Calculated properties

| compound | space group | system | expt. | functional | remark | result |
|---|---|---|---|---|---|---|
| tetragonal NiZn₃ | I4/mmm | - | - | PBEsol | - | density of states within about 0.2 eV of the Fermi level 0.285 states/eV per atom; mean Fermi velocity 7.965 10⁵ m/s; Drude plasma energy (mean over directions) 6.377 eV; Drude plasma energy (in the basal plane) 6.956 eV; Drude plasma energy (along c) 5.022 eV; resistivity times mean free path, ρλ (mean over directions) 10.31 10⁻¹⁶ Ω m² |
| NiPt5Co2 | I4/mmm | - | - | HSE06 | - | volume 14 Å³/atom |
| trigonal CsYCdBr₆ | P312 | - | - | vdW-DF3-opt2 | doubtful: it relaxed to a cell whose proportions differ from the given one's by over 8% | volume 39 Å³/atom |
| MgZn2O3 | I-4m2 | +2% biaxial strain in the (001) plane, other dimensions held | MgZn2O3 (alloy, P63mc): band gap 3.99 eV (film, optical transmission) | RS-DDH | - | theoretical band gap 3.6 eV |
| tetragonal B₂CS | I4̄2d | - | - | LDA | - | theoretical band gap 1.2 eV |
| CaMnF6 | R-3 | +0.5% biaxial strain in the (0001) plane | - | PBEsol | - | theoretical band gap 2.4 eV |
| trigonal CsNaMg₂Sb₂ | P3̄m1 | - | - | SevenNet-l3i5 (machine-learned potential) | - | energy of formation -0.5 eV/atom |
| monoclinic Ga₄Sn | C2/m | - | - | BLYP | - | volume 25 Å³/atom |
| monoclinic Rb₂NaInI₄ | P2/m | - | - | r2SCAN+D3(BJ)-ATM | - | theoretical band gap 3.1 eV |
| orthorhombic In₃AsN₂ | Cmc2₁ | - | - | r2SCAN | - | highest zone-centre vibration of the computed cell 531.9 cm⁻¹; energy of mixing from InN and InAs in the P63mc structure 83.20 meV/atom |
| orthorhombic Re₂CoSn₃ | Cmmm | on the lattice of Mn2CoSn3 | - | LDA | - | density of states within about 0.2 eV of the Fermi level 0.836 states/eV per atom; largest spin moment on one atom 0.001 μB |
| FeTaF6 | Fm-3m | -1% uniaxial strain along [001] | - | CHGNet 0.3.0 (machine-learned potential) | without LO-TO splitting | top optical phonon 564 cm-1 |
| NbV2C2 | R-3m | - | - | HSE06 | - | density of states within about 0.2 eV of the Fermi level 0.360 states/eV per atom |
| trigonal Cd₆SSe₂Te₃ | P3m1 | - | - | HSE06 | - | theoretical smallest direct gap 0.958 eV |
| rhombohedral Y₄Te₃ | R3̄m | - | - | PBEsol | - | density 5.971 g/cm³; mean distance to the nearest neighbour 3.020 Å; lattice constant a 4.123 Å; lattice constant c 41.85 Å; mean distance from the Y site to its first shell of neighbours 3.030 Å |
| trigonal Zr₄CSb₂P | P3̄m1 | - | - | PBEsol | - | bulk modulus 136 GPa |
| tetragonal Ca₂CuSnN | P4/mmm | - | - | PBEsol | - | lowest optical phonon at the zone centre (negative if imaginary) 30.62 cm⁻¹ |
| trigonal InAl₂AsSb₂ | P3m1 | - | - | MACE-MPA-0 (machine-learned potential) | without LO-TO splitting | top optical phonon 299 cm-1 |
| Y3O | R-3c | - | - | HSE06 | - | density of states within about 0.2 eV of the Fermi level 0.816 states/eV per atom |
| tetragonal KSrTi₂O₆ | P4/mmm | - | - | optB88-vdW+U | - | theoretical band gap 0.0 eV |
| tetragonal La₂ZnGa | P4/mmm | - | - | PET-OMat-S (machine-learned potential) | - | elastic constant C44 32.89 GPa; Poisson's ratio (Hill average) 0.279; longitudinal speed of sound in a polycrystal 3.502 km/s; transverse speed of sound in a polycrystal 1.938 km/s; elastic Debye temperature 214.8 K |
| Ta3Pt | Pm-3n | - | - | LDA | doubtful: the average over energy may be far from the value at the Fermi level itself, and can even change the other way | density of states within about 0.4 eV of the Fermi level 0.988 states/eV per atom |
| In3Al2P3As2 | Imm2 | +1% biaxial strain in the (001) plane | - | GFN1-xTB (tight binding) | - | volume 25 Å³/atom |
| tetragonal SrMoS₄ | I4₁/a | - | - | LDA+U | - | elastic constant C13 35.05 GPa; elastic constant C33 60.75 GPa; elastic constant C44 13.74 GPa; Poisson's ratio (Hill average) 0.384; longitudinal speed of sound in a polycrystal 4.075 km/s; transverse speed of sound in a polycrystal 1.769 km/s |
| orthorhombic BaCaZnTe₃ | Cmcm | +6.75% shear strain between [001] and [100] | - | HSE06 | - | theoretical band gap 2.0 eV |
| rhombohedral Hg₂Zn₅S₅Te₂ | R3m | - | - | Stillinger-Weber (force field) | - | shear modulus (Hill average) 32.29 GPa; Young's modulus (Hill average) 86.89 GPa; elastic constant C11 157.4 GPa; elastic constant C12 81.33 GPa; elastic constant C13 62.75 GPa; elastic constant C33 124.8 GPa |
| tetragonal MoIr | P4/mmm | - | - | v2-sregTM | - | density of states within about 0.2 eV of the Fermi level 0.502 states/eV per atom; mean Fermi velocity 7.480 10⁵ m/s |
| hexagonal MgAl₂B₆ | P6/mmm | - | - | PBEsol | without LO-TO splitting | top optical phonon 966 cm-1 |
| hexagonal La₂PdCuGe₂ | P6̄m2 | - | - | r2SCAN | - | energy of formation -0.9 eV/atom |
| B1 indium mononitride | - | +0.5% uniaxial strain along [111] | unstrained InN (P63mc): band gap 0.7 eV (photoluminescence) | HISS | - | theoretical smallest direct gap 2.969 eV; energy relative to the unstrained cell 0.353 meV/atom; uniaxial stress, positive in tension 1.846 GPa |
| hexagonal Ca₂Cu₂AsSb | P6̄m2 | - | - | optB86b-vdW | - | density of states within about 0.2 eV of the Fermi level 0.200 states/eV per atom |
| rhombohedral TaSiC₂ | R3m | - | - | LDA | - | density of states within about 0.2 eV of the Fermi level 0.386 states/eV per atom; mean Fermi velocity 3.730 10⁵ m/s |